At the G0W0 from r²SCAN level, LiSrH3 (P63/mmc) shows a lowest direct Eg^QP (G0W0 from r2SCAN) of 4.49 eV and a lowest direct bandgap relative to the fundamental bandgap (one-shot GW from r2SCAN) of 0.00 eV.
According to G0W0 from r²SCAN, Li5Tc3O13 (P21) (start: r²SCAN) has a lowest direct Eg^QP (G0W0 from r2SCAN) of 3.00 eV and a lowest direct bandgap relative to the fundamental bandgap (one-shot GW from r2SCAN) of 0.02 eV.
At the G0W0 from r²SCAN level, TlPb2ScS4 (Cmmm) (start: r²SCAN) shows a lowest direct Eg^QP (G0W0 from r2SCAN) of 1.96 eV and a lowest direct bandgap relative to the fundamental bandgap (one-shot GW from r2SCAN) of 0.80 eV.
As measured, OsP4 (h, triclinic, P-1) has a band gap of 0.6 eV (powder, 450 to 500 K, thermal gap, twice the resistivity activation energy, resistivity vs temperature). According to G0W0 from r²SCAN, α-OsP4 (start: r²SCAN) has a lowest direct Eg^QP (G0W0 from r2SCAN) of 1.45 eV and a lowest direct bandgap relative to the fundamental bandgap (one-shot GW from r2SCAN) of 0.33 eV.
According to G0W0 from r²SCAN, Cs2AlH2(BH4) (Cmcm) (start: r²SCAN) has a lowest direct Eg^QP (G0W0 from r2SCAN) of 2.02 eV and a lowest direct bandgap relative to the fundamental bandgap (one-shot GW from r2SCAN) of 0.00 eV.
At the G0W0 from r²SCAN level, NaLi5O3 (Amm2) (start: r²SCAN) shows a lowest direct Eg^QP (G0W0 from r2SCAN) of 7.04 eV and a lowest direct bandgap relative to the fundamental bandgap (one-shot GW from r2SCAN) of 0.00 eV.
According to G0W0 from r²SCAN, Cs2AgAlC6 (Imm2) has a lowest direct Eg^QP (G0W0 from r2SCAN) of 5.47 eV and a lowest direct bandgap relative to the fundamental bandgap (one-shot GW from r2SCAN) of 0.05 eV.
In the lab, CsMgCl3 (P63/mmc) shows a band gap of 8.5 eV. At the G0W0 from r²SCAN level, CsMgCl3 (P63/mmc) shows a lowest direct Eg^QP (G0W0 from r2SCAN) of 8.62 eV and a lowest direct bandgap relative to the fundamental bandgap (one-shot GW from r2SCAN) of 0.00 eV.
As measured, Hg2GeSe4 (I-4) has an optical gap of 1.17 eV (at an unstated temperature, by diffuse reflectance). According to G0W0 from r²SCAN, Hg2GeSe4 (I-4) has a lowest direct Eg^QP (G0W0 from r2SCAN) of 1.35 eV and a lowest direct bandgap relative to the fundamental bandgap (one-shot GW from r2SCAN) of 0.00 eV.
In experiments on LiMgBi (F-43m), the band gap is 0.4 eV (antifluorite type). According to G0W0 from r²SCAN, half-Heusler LiMgBi (start: r²SCAN) has a lowest direct Eg^QP (G0W0 from r2SCAN) of 1.52 eV and a lowest direct bandgap relative to the fundamental bandgap (one-shot GW from r2SCAN) of 0.00 eV.
According to G0W0 from r²SCAN, RaMgAcTaO6 (P42/mmc) (start: r²SCAN) has a lowest direct Eg^QP (G0W0 from r2SCAN) of 5.78 eV and a lowest direct bandgap relative to the fundamental bandgap (one-shot GW from r2SCAN) of 0.00 eV.
At the G0W0 from r²SCAN level, Li2SrGeO4 (I-42m) shows a lowest direct Eg^QP (G0W0 from r2SCAN) of 7.25 eV and a lowest direct bandgap relative to the fundamental bandgap (one-shot GW from r2SCAN) of 0.09 eV.